DySnO (space group No. 129); PBEsol (remark: not the ground state); net moment 1.6 μB per atom
NbCu2 (space group I4/mmm); optB88-vdW; volume 14 Å³ per atom
GdScO3 (space group P63/mmc); r2SCAN (remark: doubtful); hole mass (harmonic mean over directions) 1.499 m_e
C22H19NOSe (space group No. 1), under an applied pressure of 1 GPa; rVV10 (remark: without LO-TO splitting); top optical phonon 3133 cm⁻¹
K2UO4 (space group No. 139); PBEsol; static permittivity 13
BaRuCoO6 (space group No. 162); PET-OMat-S (machine-learned potential); volume 15 Å³ per atom
Mn4N (space group No. 221), (110) in-plane biaxial strain of +3%; LDA; density of states within about 0.2 eV of the Fermi level 0.980 states/eV per atom; spin polarisation near the Fermi level 55.92 %; largest spin moment on one atom 2.819 μB; magnetocrystalline anisotropy (positive for an easy axis) -0.005 meV/atom; magnetocrystalline anisotropy per volume (positive for an easy axis) -0.085 MJ/m³; orbital moment of the most magnetic element 0.021 μB [observed: Mn4N (Pm-3m): magnetic anisotropy constant = 0.16 MJ/m³ (uniaxial Ku, epitaxial (100) film on MgO(001), c/a 0.99, pulsed laser deposition film); unstrained Mn4N (Pm-3m): ordered moment = 3.8 μB (for Mn, 1a site)]
SrNbS3 (space group Pm-3m); HISS; density of states within about 0.2 eV of the Fermi level 0.222 states/eV per atom
Ag3SiTe4 (space group No. 31); PBEsol; energy of formation 0.0 eV per atom
Ti2I5Br (space group No. 38); rMS-RPBEl; theoretical band gap 0.5 eV
NpAs (space group Fm-3m); MACE-MPA-0 (machine-learned potential) (remark: without LO-TO splitting); top optical phonon 171 cm⁻¹
CaCo7O12 (space group No. 204); HLE17 (remark: not the ground state); density of states within about 0.4 eV of the Fermi level 0.266 states/eV per atom; spin polarisation near the Fermi level 9.91 %; largest spin moment on one atom 1.849 μB
Co2InBi2 (space group P21/m); PBEsol; energy of formation 0.1 eV per atom
HfGeO4 (space group No. 65); WC; theoretical smallest direct gap 1.317 eV
chalcopyrite-type CuPN2; DD-PBE0; onset of strong absorption (10 per μm) 4.501 eV; reflectance at 589 nm 16.30 %; refractive index at 589 nm 2.354; extinction coefficient at 589 nm 0.000; refractive index at 193 nm 2.525; extinction coefficient at 193 nm 0.954
cubic Na3SbSe4 (space group No. 217), under an applied pressure of 3 GPa; TASK; theoretical smallest direct gap 1.496 eV
B4NP2As (space group No. 156), under an applied pressure of 7.5 GPa; PET-MAD-S 1.6 (machine-learned potential); volume 10 Å³ per atom
RuInSe4 (space group No. 14); LDA (remark: doubtful: it includes the strain energy of another functional's geometry); energy of formation -0.3 eV per atom
orthorhombic TaNi3, (001) in-plane biaxial strain of -1.5%; OFR2; density of states within about 0.2 eV of the Fermi level 0.599 states/eV per atom
Mn3Sn (space group No. 225), ε_[001] = -4.5%, uniaxial; HSE06 (remark: not the ground state; doubtful); volume 18 Å³ per atom [observed: unstrained Mn3Sn (P63/mmc): volume = 15.77 Å³/atom (diffraction)]
WSnS4 (space group No. 8); r²SCAN+rVV10; energy of formation -0.4 eV per atom
NbPd (space group No. 123); MACE-MPA-0 (machine-learned potential); energy of formation -0.3 eV per atom
Ba6NiAg (space group No. 163); PET-OMat-S (machine-learned potential); volume 52 Å³ per atom
WCo4Ga3 (space group No. 123); optB88-vdW; density of states within about 0.2 eV of the Fermi level 0.610 states/eV per atom
Nb6MgPd3 (space group No. 38); r2SCAN; density 8.754 g/cm³; mean distance to the nearest neighbour 2.753 Å; lattice constant a 4.676 Å; lattice constant b 4.679 Å; lattice constant c 15.62 Å; mean distance from the Mg site to its 14 nearest neighbours 3.007 Å
Ti5S4Se6 (space group No. 12), ordered C2/m structure with 23% unlike-atom pairs; vdW-DF-C09 (remark: doubtful: it includes the strain energy of another functional's geometry); energy relative to the C2/m order with 53% unlike pairs 1.803 meV/atom
SiSe2 (space group No. 164); rVV10; bulk modulus 40 GPa
Nb3Cu (space group No. 65); PBEsol; density of states within about 0.2 eV of the Fermi level 0.797 states/eV per atom; mean Fermi velocity 4.216 10⁵ m/s; shear modulus (Hill average) 50.32 GPa; Young's modulus (Hill average) 137.8 GPa; Poisson's ratio (Hill average) 0.370; longitudinal speed of sound in a polycrystal 5.245 km/s
Zr2Nb2Ge3 (space group No. 12), (001) in-plane biaxial strain of +1.5%; r2SCAN; volume 19 Å³ per atom
Cr3Au (space group No. 223), in the unit cell of V3Au; AM05; density of states within about 0.2 eV of the Fermi level 1.302 states/eV per atom; largest spin moment on one atom 0.000 μB
Sc4TiCd5 (space group No. 123); rMS-RPBEl; net moment 0.1 μB per atom
Pb3CdTe4 (space group R-3m), +2.4% biaxial strain in the (0001) plane; PBEsol; volume 32 Å³ per atom